Compound & Symmetry & System & Method & Result & measured \\
\hline
Ge$_9$Si & I$\bar{4}$ & - & HSE06 & theoretical widest gap near the Fermi level 0.902 eV; theoretical gap between filled and empty levels 0.902 eV & - \\
MgVO3 & Cmcm & In substituting for Mg, 1 in 6 & HISS & theoretical widest gap near the Fermi level 3.233 eV; theoretical gap between filled and empty levels 1.280 eV; net spin moment of the cell 7 μB; largest spin moment on one atom 1.006 μB & - \\
In$_6$GaP$_4$As$_3$ & Cm & - & HSE06 & theoretical widest gap near the Fermi level 0.982 eV; theoretical gap between filled and empty levels 0.982 eV & - \\
CrI$_3$ (chromic iodide) & P$\bar{3}$1m & - & r²SCAN0 & theoretical widest gap near the Fermi level 2.585 eV; theoretical gap between filled and empty levels 2.585 eV; largest spin moment on one atom 3.363 μB & CrI3 (R-3): ordered moment = 3 μB (for Cr, 4 K, neutron powder diffraction); CrI3 (phase not stated): band gap = 1.2 eV (bulk, approximate) \\
Ga$_5$Al$_3$Te$_3$Se$_5$ & P3m1 & substitutional Bi impurity at the Se site (site 5 of 5), 1 in every 15 substituted & r²SCAN+D3(BJ) & theoretical widest gap near the Fermi level 0.225 eV; theoretical gap between filled and empty levels 0.000 eV & - \\
MgGa$_2$Se$_2$Te$_2$ & P1 & - & PBE0 & theoretical widest gap near the Fermi level 3.086 eV; theoretical gap between filled and empty levels 3.086 eV & - \\
MgSn$_2$O$_3$ & Pmmn & - & DD-r²SCANH & theoretical widest gap near the Fermi level 2.058 eV; theoretical gap between filled and empty levels 2.058 eV & - \\
Bi2S3O12 & C2/c & Se substituting for S (site 1 of 2), 1 in 6 & DD-RSH-CAM & theoretical widest gap near the Fermi level 7.658 eV; theoretical gap between filled and empty levels 7.658 eV & - \\